First-principles data

LAK predicts that ordered Hf1.5Ti0.5AlC (P3m1, No. 156) has a theoretical band gap of 0.00 eV.
optB88-vdW gives I-AuBr (+3% biaxial (001) strain at constant perpendicular cell length) an effective mass of electrons of 0.69 m_e.
MACE-MPA-0+D3(BJ) (machine-learned potential) predicts that AlSbO4 (P3121, No. 152) has a formation energy of -2.06 eV atom⁻¹.
DFT-LDA predicts that VSnS3Se (P3m1) has a theoretical band gap of 0.00 eV.
SCAN gives TaPt7Si8 (Pm, No. 6) (remark: doubtful: it includes the strain energy of another functional's geometry) a formation energy of -0.74 eV atom⁻¹.
LAK predicts that NaMgBO3 (C2/c, No. 15) (remark: doubtful) has a hole effective mass mh* harmonically averaged over directions of 1.643 m_e.
DFT (PBE) predicts that W3TaS8 (P-6m2, No. 187) has a DOS near EF (about ±0.4 eV) of 0.171 states/eV per atom.
rev-vdW-DF2 gives Ga2ScBN4 (P3m1) a mean atomic volume of 10.0 Å3/atom.
PBE+U predicts that RbCuFeO2 (C2/m) has a magnetic moment of 0.00 μ_B/atom.
MS2 gives Ba2AlTaO6 (P4/mmm) (remark: doubtful: it includes the strain energy of another functional's geometry) a formation energy of -3.15 eV atom⁻¹.
DFT (PBEsol) predicts that BaTiO3 (Amm2, No. 38) (under biaxial strain of +1% in the (010) plane) has a wavenumber of the lowest-lying optical phonon at the Brillouin zone centre (negative if imaginary) of -150.7 cm⁻¹, an orientationally averaged electronic relative permittivity εr,∞ of 5.936 and a zero-frequency electronic refractive index (directional average) of 2.436. As measured, unstrained BaTiO3 (P4mm) has an electronic permittivity of 5.4. As measured, unstrained BaTiO3 (orthorhombic, Amm2) has a refractive index of 2.395 (at 589 nm, least principal value).
DFT (PBE) gives PtCoSi (F-43m, No. 216) a bulk modulus K of 200 GPa.
MACE-MPA-0 (machine-learned potential) predicts that NiAs-type BaO (under biaxial strain of +1% in the (0001) plane) has a strain energy of 2.039 meV per atom and a half-trace of the in-plane stress tensor (compression negative) of 1.500 GPa.
WC gives Tl3AsS3 (R3m, No. 160) (external pressure of 1.5 GPa) a theoretical smallest valence-to-conduction band gap at the same k-point of 0.466 eV.
DFT (PBEsol) predicts that FeCoPtNi (Pm) (-0.75% uniaxial strain along [100]) has a mean atomic volume of 11.9 Å3/atom.
DFT (PBEsol) predicts that SnSb (P6/mmm, No. 191) has a mean atomic volume of 27.2 Å3/atom. As measured, SnSb (Fm-3m) has a volume of 28.79 Å³/atom (diffraction).
DFT (PBEsol) predicts that a sheet of Pt3Se4Te2 (in-plane εxx = εyy = -1%) has a DOS near EF (about ±0.2 eV) of 0.269 states/eV per atom, a strain energy of 2.600 meV per atom and a mean in-plane 2D stress (positive = tensile) of -2.676 N/m.
DFT (PBE) gives Pb3S2Se (I4/mmm) (+2.4% biaxial strain in the (001) plane) a hole effective mass mh* harmonically averaged over directions of 0.166 m_e, a strain energy of 11.76 meV per atom and a half-trace of the in-plane stress tensor (compression negative) of 2.680 GPa.
DFT (PBE) gives YSc2In2N5 (Cm, No. 8) (under biaxial strain of -2% in the (001) plane) an effective mass of electrons of 0.44 m_e.
MACE-MPA-0 (machine-learned potential) predicts that TiRuO4 (P21/c) (+2% biaxial strain in the (010) plane) has a mean atomic volume of 10.2 Å3/atom.
DFT (PBE) predicts that La2FeScO6 (P4/mmm) (at 10 GPa) (remark: doubtful) has a maximum local spin moment of 1.985 μ_B.
PBE+U predicts that Ca3BiNiO6 (C2/c, No. 15) has a unit-cell parameter a of 9.975 Å, a cell length b of 9.678 Å, a lattice parameter c of 6.735 Å and a cell angle beta (conventional cell) of 95.50 °.
PW91 predicts that B1 HfN has a DOS near EF (about ±0.2 eV) of 0.312 states/eV per atom, a mean Fermi velocity ⟨vF⟩ of 10.65 10⁵ m/s, a Voigt–Reuss–Hill shear modulus of 157.3 GPa, an isotropic Young's modulus in the Voigt–Reuss–Hill (VRH) scheme of 395.4 GPa, an elastic tensor component C11 of 587.3 GPa and an elastic tensor component C12 of 113.1 GPa. Measurements on HfN (Fm-3m) find a shear modulus of 202 GPa (cubic), a Young's modulus of 411 GPa (rock salt), a C11 of 679 GPa (295 K, neutron scattering) and a C12 of 119 GPa (rock salt).
DFT (PBEsol) predicts that cubic perovskite YAlO3 has a ρ_calc of 5.476 g/cm^3, a ⟨dNN⟩ of 1.991 Å, a unit-cell parameter a of 3.677 Å and a smallest separation between any aluminum atom and another atom of 1.838 Å. In the lab, YAlO3 (Pnma) shows a density of 5.37 g/cm³ (298 K, Ce-activated).